Calculated properties

Crystal, Space group, Method, Bulk elastic modulus [GPa], observed
zinc blende BeSe, -, DFT-r2SCAN, 80, "bulk modulus 92.2 GPa (zinc blende (B3), powder, 300 K)"
Zr2NiGe, "P2_1/m, No. 11", DFT-r2SCAN, 140, -
Heusler Ni2MnGe, -, DFT-r2SCAN, 174, -
Zr2NiAs2, "P6_3/mmc, No. 194", DFT-r2SCAN, 147, -
Zr2ReIn, P4/mmm, DFT-r2SCAN, 137, -
MgZnNiMnTi4O12, "P1, No. 1", r2SCAN+U, 186, -
RbMnF4·H2O, "C2/c, No. 15", r2SCAN+U, 26, -
MgAl10O16, "R3m, No. 160", r2SCAN+rVV10, 211, -
Y2GaP, Cmcm, DFT-r2SCAN, 79, -
half-Heusler ZrPdGe, "F-43m, No. 216", DFT-r2SCAN, 142, -
MgMnTi2O6, "R3, No. 146", r2SCAN+U, 177, -
TiSnSb, "Fddd, No. 70", DFT-r2SCAN, 91, -
Hf2ZrSi2, "Pmc2_1, No. 26", DFT-r2SCAN, 146, -
La3SiTe2, "Fddd, No. 70", r2SCAN+rVV10, 59, -
CaVSi2O6, C2/c, r2SCAN+U, 117, -
Cu3Nb2O8, P-1, DFT-r2SCAN, 118, -
Ba8V7O22, "C2/m, No. 12", r2SCAN+U, 96, -
IrO2, "P4_2/mnm, No. 136", DFT-r2SCAN, 299, -
SiPN3, "Pmn2_1, No. 31", r2SCAN+rVV10, 148, -
Cs2CdSnTe4, "I-42m, No. 121", r2SCAN+rVV10, 19, -
ThCN, "C2/m, No. 12", DFT-r2SCAN, 106, -
Ba3Pd7B2, "R-3m, No. 166", DFT-r2SCAN, 87, -
Sc6Ni2Ru, "Immm, No. 71", DFT-r2SCAN, 89, -
ullmannite-type IrSbSe, -, DFT-r2SCAN, 142, -